SnGeSiN₄ (space group Cc), neutral interstitial lithium atom, 28 atoms per supercell, pure elements as reference by DFT-PBEsol => formation energy 1.72 eV
HfTiGeSi3 (space group C2), Sb substituting for Ge, 25% Sb by DFT (LDA) => density of states within about 0.4 eV of the Fermi level 0.321 states/eV per atom
3R-NbS2 (space group R3m), sheet, 2 layers by rev-vdW-DF2 => density of states within about 0.2 eV of the Fermi level 0.874 states/eV per atom
orthorhombic CsPbBr₃, (010) facet, 6.8-Å-thick slab by DFT-HSE06 => electron affinity 2.15 eV
Hf₂TiS₆ (space group C2/m), 2D form, layer count 1 by r²SCAN+D3(BJ) => hole mass (harmonic mean over directions) 0.239 m_e
Ge₁₁Si (space group P1), neutral germanium vacancy (site 2 of 11), cell size N_atoms = 24 by DFT-PBE => net spin moment of the cell 0.096 μB, largest spin moment on one atom 0.013 μB
Ta5NbN6 (space group P-62m), (10-10) surface, 13.5 Å film by DFT-PBEsol => mean distance to the nearest neighbour 2.040 Å, distance between the film's outermost nuclei 12.57 Å, shortest distance between two atoms 1.946 Å
Al₈P₃As₂Sb₃ (space group P3m1), neutral antisite aluminum on the phosphorus sublattice (site 3 of 3), 48 atoms per supercell, pure elements as reference by DFT-PBE => formation energy 3.52 eV
AgMg2GaS4 (space group Pmn21) by mBJ => calculated band gap 3.43 eV
Cd3Hg2Te5 (space group R3m) by DFT-PBE => elastic constant C33 58.41 GPa, elastic constant C44 11.06 GPa, Poisson's ratio (Hill average) 0.337
Ir2PdZnB2 (space group Cc) by rSCAN => calculated band gap 0.00 eV
In₆P₃Sb₂As (space group Cm), (010) facet, 19.5-Å-thick slab by PW91 (remark: doubtful: it includes the strain energy of another functional's geometry) => surface energy 0.40 J/m2
α-GeSe (space group Pnma), 2D form, layer count 1 by RPBE => electron affinity 3.26 eV [measured: GeSe (Pnma): electron affinity 4.27 eV (ionisation energy less the band gap)]
tetragonal WSi₂ (space group I4/mmm), neutral antisite silicon on the tungsten sublattice, Si-rich limit, 27-atom supercell by DFT (LDA) => formation energy 3.37 eV
defect chalcopyrite ZnGa₂S₄, antimony replacing zinc, substituted fraction x = 1/5 by DFT-r2SCAN => lattice constant a 5.482 Å, lattice constant c 10.17 Å, mean distance from the doped site to its 4 nearest neighbours 2.692 Å, change in volume per atom 4.505 %
Hf₂ZrTiO₈ (space group P1) by DFT-PBEsol => mean distance from Zr to its 7 nearest neighbours 2.137 Å
Ge₃Si₃N₈ (space group P6̄), neutral interstitial hydrogen atom, 28 atoms per supercell, pure elements as reference by DFT-PBE (remark: doubtful: it includes the strain energy of another functional's geometry) => formation energy 2.59 eV
HfZrGe2O8 (space group I-4) by DFT-r2SCAN (remark: doubtful: it includes the strain energy of another functional's geometry) => formation energy -2.86 eV/atom
Sn2Si3CGe4 (space group Imm2), (010) surface, 6.0 Å film by DFT-r2SCAN => density of states within about 0.2 eV of the Fermi level 0.384 states/eV per atom
Sr₂SnTiO₆ (space group P4mm) by DFT-PBE => density 5.505 g/cm³, mean distance to the nearest neighbour 2.107 Å, lattice constant a 5.672 Å, lattice constant c 4.105 Å, mean distance from Sr to its 12 nearest neighbours 2.862 Å
face-centered cubic Ag, (001) facet, 4.1-Å-thick slab by DFT-PBE => density of states within about 0.2 eV of the Fermi level 0.344 states/eV per atom
HfC, (110) thin film, about 14 Å thick, with niobium in place of the outermost hafnium by DFT-PBE => work function 4.25 eV
beta-MoB, (001) facet, 10.7-Å-thick slab by DFT-r2SCAN => mean distance to the nearest neighbour 2.050 Å, distance between the film's outermost nuclei 9.175 Å, shortest distance between two atoms 1.789 Å
Sc₃In₂AlN₆ (space group C2/m), (100) facet, 13.5-Å-thick slab by DFT-PBE => ionization potential 3.85 eV